First-principles data

With r²SCAN+D4, we obtain for SrGa2Se4 (strontium selenogallate) in I422, no. 97 a volume of 26.5 Å³ per atom. With r²SCAN, we obtain for Hf8 In1 in I4/mmm, no. 139 a volume of 22.2 Å³ per atom. With HISS, we obtain for SrMgZnGa2 in I-4m2 (+0.75% biaxial strain in the (110) plane) a volume of 22.5 Å³ per atom. Calculations on Cu1 P2 Ti1 in P4/nmm, no. 129 with GGA-PBEsol yield a volume of 13.2 Å³ per atom. Calculations on HfTeSe in C2/m (at 4 GPa) with LDA yield a volume of 23.8 Å³ per atom. As measured, LaSi (Pnma) has a volume of 25.16 Å³/atom (diffraction). Calculations on FeB-type LaSi in Pnma with PET-OMAD-S (machine-learned potential) yield a volume of 24.8 Å³ per atom. Experiment gives unstrained In2Ge2O7 (C2/m) a volume of 12.54 Å³/atom (diffraction). With PET-OMAD-S (machine-learned potential), we obtain for thortveitite-type indium digermanate (+1% isotropic strain within the (001) plane) a volume of 13.1 Å³ per atom. Calculations on Pt1 S2 Se2 Sn1 in P-3m1, no. 164 (+1% isotropic strain within the (0001) plane) with HSE06+D3(BJ) yield a volume of 21.0 Å³ per atom. With r²SCAN+D3(BJ), we obtain for S1 Sb2 Se3 in Cm, no. 8 a volume of 27.4 Å³ per atom. With r²SCAN, we obtain for Ba1 O8 Sr3 in Imm2, no. 44 a volume of 18.4 Å³ per atom. In the lab, MgSiP2 (I-42d) shows a volume of 20.65 Å³/atom (diffraction). With GGA-PBEsol, we obtain for chalcopyrite magnesium silicon diphosphide a volume of 20.7 Å³ per atom. Experimentally, Au1 Bi1 Sr1 (P63/mmc) has a volume of 28.80 Å³/atom (diffraction). Calculations on Au1 Bi1 Sr1 in P-6m2, no. 187 with HSE yield a volume of 30.8 Å³ per atom.